First-principles data

| Crystal | Symmetry | System | Functional | Calculated smallest direct gap [eV] | experimental value |
|---|---|---|---|---|---|
| InCl(0 0 1) | Cmcm | film thickness 13.4 Å | HSE06@PBE | 2.359 | - |
| GeSiO4 | P21 | - | DFT (PBEsol) | 4.136 | - |
| fluorite-type SrCl2 | Fm-3m | (110) surface, 12.2 Å film | DFT (PBE) | 4.596 | bulk SrCl2 (Fm-3m): band gap 7.5 eV (Cl K and L2) |
| bromellite (BeO) | - | - | DFT (PBE) | 7.434 | band gap 10.4 eV |
| Na2CdSnS4 | I-42m | - | DFT (r2SCAN) | 2.721 | - |
| ThTe2I2 | C2/m | isolated sheet, 2L | hybrid DFT (HSE06) | 1.874 | - |
| zinc-blende AlAs | F-43m | - | DFT (r2SCAN) | 2.599 | smallest direct gap 2.9 eV (zinc blende, photoresponse of surface barrier contact) |
| Ba2CaB2O6(1 0 0) | C2/m | film thickness 8.4 Å | HSE06@PBE | 4.487 | - |
| Ta2O5(0 1 0) | Cmmm | film thickness 13.0 Å | HSE06@PBE | 3.869 | bulk Ta2O5 (Amm2): band gap 4.0 eV (powder, diffuse reflectance) |
| ordered ZnSe0.5S0.5(11-20) | P3m1 | film thickness 9.7 Å | PBE0+D3(BJ)-ATM | 3.961 | - |
| Bi2O2S | I4/mmm | (101) surface, 10.9 Å film | r2SCAN+D3(BJ) | 2.049 | - |
| PbSb2Te4 | R-3m | - | hybrid DFT (HSE06) | 0.422 | - |
| ordered Cd0.6Hg0.4Se0.2Te0.8(1 0 0) | I-4m2 | film thickness 9.3 Å | DFT (PBE) | 0.879 | - |
| rutile-type ZrO2(0 0 1) | - | film thickness 8.2 Å | DFT (PBE) | 3.034 | bulk ZrO2 (monoclinic, P21/c): smallest direct gap 5.3 eV (electron energy loss spectroscopy) |
| ordered Mg0.5Zn0.5O | P4/mmm | - | DFT-LDA | 2.978 | Mg0.5Zn0.5O (alloy, P63mc): band gap 4.5 eV (film) |
| ordered Cd0.25Hg0.25Zn0.5S(11-20) | P3m1 | film thickness 7.9 Å | DFT (PBE) | 1.844 | - |